According to r²SCAN, Sr2Nb2O7 (Cmc21) (-1.5% biaxial strain in the (001) plane) has an atomic volume of 13.7 Å3/atom. Experiment gives unstrained Sr2Nb2O7 (Cmc21) a volume of 13.58 Å³/atom (diffraction).
According to HSE06, rhombohedral Pb₄HgSe₅ (R3̄m, No. 166) has an atomic volume of 28.0 Å3/atom.
At the SevenNet-l3i5 (machine-learned potential) level, tetragonal MnNbRh₂ (P4/mmm, No. 123) (remark: doubtful: it relaxed to a cell whose proportions differ from the given one's by over 8%) shows an E_f of -0.33 eV atom⁻¹.
According to rev-vdW-DF2, hexagonal ordered Ga₀.₅Al₀.₅P (P6₃mc, No. 186) has an E_f of -0.28 eV atom⁻¹.
At the PET-OMAD-S (machine-learned potential) level, Nb3Ru (Cmcm) (+3% biaxial strain in the (001) plane, other dimensions held) shows a total energy per atom referenced to zero strain of 36.57 meV/atom and an average in-plane stress (tensile positive) of 11.24 GPa.
According to HSE06+D3(BJ), orthorhombic C₂H₆S₂ (P2₁2₁2₁, No. 19) (+4.5% shear strain between [100] and [010]) has a computed minimum vertical band gap of 5.443 eV, a harmonic mean of the directional hole effective masses of 3.674 m₀, a total energy per atom referenced to zero strain of 0.329 meV/atom and a shear stress σs of 0.209 GPa.
At the rVV10 level, tetragonal ZnCoS₂ (P4̄m2, No. 115) (on the lattice of ZnCoSe2) shows a magnetic moment of 0.00 μ_B/atom.
According to TM, Zr2VFe3 (R-3m) (spins parallel) has a magnetic moment of 0.30 μ_B/atom.
At the LAK level, cubic LiLuNiSi (F4̄3m, No. 216) shows an average electron effective mass of 0.59 m₀.
According to OFR2, trigonal HfAlCN (P3m1, No. 156) (remark: doubtful: it includes the strain energy of another functional's geometry) has an E_f of -0.61 eV atom⁻¹.
At the EV93 level, monoclinic Ge₃S₄Te₂ (C2/m, No. 12) shows a near-Fermi-level density of states (DOS, window half-width ≈ 0.2 eV) of 0.186 states/eV per atom.
At the PBEsol level, tetragonal FePt₁₂In₃ (P4/mmm, No. 123) shows an elastic modulus C13 of 196.7 GPa, an elastic modulus C33 of 308.8 GPa, an elastic modulus C44 of 94.95 GPa, a maximum site-projected spin moment of 3.342 μB, a polycrystalline Poisson's ratio ν (Hill average) of 0.353 and an isotropic aggregate VP of 4.293 km s⁻¹.